Calculated properties

crystal	symmetry	system	theory	result	measured
Chevrel-phase Mo3Te4 (11-23) surface	-	-	r²SCAN	surface energy 0.4 J/m²	-
F1 Fe1 O1	Pbam	-	r2SCAN+U	computed band gap 2.8 eV	-
P2S7	P-1	-	G₀W₀@r2SCAN	computed least direct gap by G0W0 with spin-orbit coupling 3.49 eV; computed excess of the least direct gap over the band gap by G0W0 with spin-orbit coupling 0.09 eV	-
P1 Rb1 Zn1 (11-23) surface	P63/mmc	-	r²SCAN	surface energy 0.4 J/m²	-
CaMnSi	P4/nmm	-	r²SCAN	volume 21 Å³ per atom	volume 20.82 Å³/atom (diffraction)
Ac3 Cu4 Si4 (001) surface	Immm	-	r²SCAN	surface energy 0.4 J/m²	-
Hg1 In1 S6 Sc1 Sn1 (100) surface	P2/c	-	r2SCAN+rVV10	ionization potential 5.9 eV	-
K7 Li1 Si8	Pa-3	-	r²SCAN	energy of formation -0.2 eV per atom	-
C3 N1 Ta4 (100) surface	Pm-3m	-	RPBE	adsorption energy of C by RPBE 2.75 eV	-
Zr8Ni32Si16C	C2/m	no spin	r²SCAN	volume 12 Å³ per atom	-
In8 Mg2 Ni1	P4/mmm	-	r²SCAN	density 6.80 g/cm³; energy above competing phases 36 meV/atom; cohesive energy 2.56 eV/atom; states at Fermi level 0.41 per eV per atom	-
AgInSnSe2S2	Imma	(110) surface	r²SCAN	surface energy 0.4 J/m²	-
Cd4Zn4S7	F-43m	-	r²SCAN	density 4.81 g/cm³; energy above competing phases 60 meV/atom; cohesive energy 2.84 eV/atom	-
Fe1 Mn1 Os3	Cmcm	-	r²SCAN	energy of formation 0.1 eV per atom	-
CsInTe2	C2/c	-	r2SCAN+rVV10	shear modulus 6 GPa; Young's modulus 16 GPa	-
Bi5 Cl4 I4 La3 O8	P4mm	-	r2SCAN+rVV10	net moment 0.0 μB per atom	-